{"formula": "TlPaO3", "sg": "Pm-3m", "xc": "DD-r²SCANH with spin-orbit coupling", "DD-r2SCANH minimum direct gap minus fundamental gap [eV]": 0.17}
{"formula": "SrAc5Te8", "sg": "I-4", "xc": "r²SCAN+rVV10", "remark": "68% if the elements aren't told apart", "fraction of the Wulff shape covered by the predominant {hkl} family [%]": 33}
{"formula": "YAlSe₃ (yttrium aluminum selenide)", "sg": "#14", "xc": "an estimate of Ce³⁺'s light (r²SCAN+U ΔSCF and a learned potential's force constants, scaled to measurement)", "estimated Ce³⁺ 5d→4f emission energy [eV]": 2.31}
{"formula": "K2Sr3Br8", "sg": "C2/m", "xc": "HSE06", "calculated smallest direct band-gap energy Eg,dir [eV]": 5.72}
{"formula": "TcBe3", "sg": "P4/mmm", "case": "no spin", "xc": "r2SCAN", "density [g/cm^3]": 5.44, "E_coh [eV atom⁻¹]": 4.69, "density of states at the Fermi energy [per eV per atom]": 0.449}
{"formula": "hafnium carbodiimide (Hf(CN₂)₂)", "sg": "#60", "case": "La incorporated on the Hf sublattice", "xc": "the study of a defect (r²SCAN, against HSE06's band edges, with one trapped carrier's self-interaction removed)", "defect formation energy E_f (EF at midgap, most favorable chemical potentials) [eV]": 1.51}
{"formula": "intermetallic Zr₃Zn", "sg": "#139", "xc": "r2SCAN", "density [g/cm^3]": 6.85, "formation energy with respect to competing phases [meV atom⁻¹]": 45, "E_coh [eV atom⁻¹]": 4.75, "density of states at the Fermi energy [per eV per atom]": 0.53}
{"formula": "intermetallic Ca₃Zn₃Ga₈", "sg": "#71", "xc": "r2SCAN", "V/N [A^3/atom]": 19}
{"formula": "intermetallic Ta₅Nb₃(001) surface", "sg": "#123", "xc": "r2SCAN", "surface energy γ [J m-2]": 2.5}
{"formula": "Ho3Ga5O12", "sg": "Ia-3d", "xc": "r2SCAN", "E_form [eV atom⁻¹]": -2.8}
{"formula": "Pd₅SnSe₂ (palladium tin selenide)", "sg": "#139", "xc": "r²SCAN+rVV10", "bulk elastic modulus [GPa]": 62}
{"formula": "cadmium silicon phosphide chalcopyrite", "xc": "HSE06 with spin-orbit coupling where it matters, at 300 K", "hole density-of-states effective mass (HSE06) [m_e]": 0.42}
{"formula": "InTe₃ (indium telluride)", "sg": "#63", "xc": "r²SCAN+rVV10", "V/N [A^3/atom]": 31}
{"formula": "InAl₃N₄ (indium aluminum nitride)", "sg": "#8", "case": "(010) surface plane", "xc": "r2SCAN", "ionization potential (IP) [eV]": 5.6}
{"formula": "PtCa₃₅N₁₂Te₁₈", "sg": "#1", "xc": "r²SCAN+rVV10", "modulus of rigidity [GPa]": 34, "Young's modulus [GPa]": 83}
{"formula": "KY18Cu5Si6S42", "sg": "R3", "case": "(11-20) surface", "xc": "r2SCAN", "remark": "perhaps lowered by a distortion", "surface energy γ [J m-2]": 0.7}